[r2SCAN] ordered K0.5Rb0.5H (P4/mmm, #123) (remark: doubtful): conduction-band effective mass = 0.44 m_e
[RPBE] Ir2NiPtSi4 (Pm, #6), -1.2% uniaxial strain along [100]: DOS near EF (about ±0.2 eV) = 0.219 states/eV per atom
[SCAN] Cd3ZnSeTe3 (R3m), at 1.5 GPa: orientationally averaged effective hole mass (harmonic average) = 0.213 m_e
[PBEsol] Hg5SeTe4 (R3m): formation energy from the elements = -0.1 eV per atom
[PET-MAD-S 1.6 (machine-learned potential)] CHfMo (P31m, #157) (remark: without LO-TO splitting): top zone-centre optical mode = 604 cm-1
[PBE] hexagonal Si2W (P6222, #180), -3.6% biaxial strain in the (0001) plane: mean atomic volume = 13 Å^3/atom [experiment: unstrained Si2W (I4/mmm): volume = 13.48 Å³/atom (diffraction)]
[r2SCAN] Mn3O8Pb2 (R-3m, #166): computed Eg sampled on the k-grid (possibly larger than the full-zone gap, set to 0 when less than 0.1 eV) = 1.41 eV
[PBE] O4SiZr (I-4m2, #119): mean atomic volume = 12 Å^3/atom [experiment: O4SiZr (I41/amd): volume = 10.88 Å³/atom (diffraction)]